DFT results

monoclinic GeSn3 [C2/m], at 2 GPa by LAK => density of states within about 0.2 eV of the Fermi level 0.029 states/eV per atom
AlB2-type HfB2 by PBEsol => density of states within about 0.2 eV of the Fermi level 0.100 states/eV per atom, shear modulus (Hill average) 257.3 GPa, Young's modulus (Hill average) 583.7 GPa, elastic constant C11 626.6 GPa, elastic constant C12 66.96 GPa, elastic constant C13 134.0 GPa [expt.: shear modulus 223 GPa (ceramic), Young's modulus 500 GPa (AlB2 type)]
tetragonal MoCrAl [I4mm] by PBE => density of states within about 0.2 eV of the Fermi level 0.879 states/eV per atom, mean Fermi velocity 2.807 10⁵ m/s
NbTe2, sheet by LDA (remark: doubtful) => density of states within about 0.2 eV of the Fermi level 0.739 states/eV per atom
orthorhombic WPtSi [Cmcm] by PBEsol => density of states within about 0.2 eV of the Fermi level 0.607 states/eV per atom
orthorhombic TaWAs2 [Pmm2], -1.2% biaxial strain in the (100) plane by r2SCAN+SOC => density of states within about 0.2 eV of the Fermi level 0.379 states/eV per atom, mean Fermi velocity 4.222 10⁵ m/s
tetragonal CoNiSi4 [P4/mmm], +1.5% biaxial strain in the (001) plane by PBEsol => density of states within about 0.2 eV of the Fermi level 0.177 states/eV per atom, mean in-plane stress, positive in tension 3.275 GPa
double perovskite Ba2FeWO6 [Fm-3m] by PBE => density of states within about 0.2 eV of the Fermi level 0.227 states/eV per atom, spin polarisation near the Fermi level -100 %, largest spin moment on one atom 3.506 μB [expt.: Ba2FeWO6 (I4/m): ordered moment 3.49 μB (for Fe, 10 K, neutron powder diffraction)]
MnP-type NiSi [Pnma], +1% biaxial strain in the (001) plane by PBE => density of states within about 0.2 eV of the Fermi level 0.258 states/eV per atom, energy relative to the unstrained cell 2.326 meV/atom, mean in-plane stress, positive in tension 2.962 GPa
trigonal Ti2NbN3 [P-3m1], -1.5% uniaxial strain along [0001] by LDA (VWN) => density of states within about 0.2 eV of the Fermi level 0.446 states/eV per atom
trigonal AgCu2Au [P3m1] by PBEsol => density of states within about 0.2 eV of the Fermi level 0.297 states/eV per atom, mean Fermi velocity 10.79 10⁵ m/s
B2 LiAu by SCAN => density of states within about 0.2 eV of the Fermi level 0.222 states/eV per atom, mean Fermi velocity 9.205 10⁵ m/s
monoclinic Pt4GeSi3 [Pm], -2.4% biaxial strain in the (100) plane by PBE => density of states within about 0.2 eV of the Fermi level 0.261 states/eV per atom, energy relative to the unstrained cell 13.87 meV/atom, mean in-plane stress, positive in tension -5.812 GPa
rhombohedral Co2Ni2Al3 [R-3m], +1.2% biaxial strain in the (0001) plane by PW91 => density of states within about 0.2 eV of the Fermi level 1.065 states/eV per atom, spin polarisation near the Fermi level -47.40 %, largest spin moment on one atom 1.284 μB
rhombohedral YAsTeSe [R3m] by PBEsol => density of states within about 0.2 eV of the Fermi level 0.371 states/eV per atom, mean Fermi velocity 3.892 10⁵ m/s
trigonal Hf2N2Te [P-3m1] by PBEsol => density of states within about 0.2 eV of the Fermi level 0.123 states/eV per atom, shear modulus (Hill average) 77.18 GPa, Young's modulus (Hill average) 198.3 GPa, elastic constant C11 266.4 GPa, elastic constant C12 139.5 GPa, elastic constant C13 84.16 GPa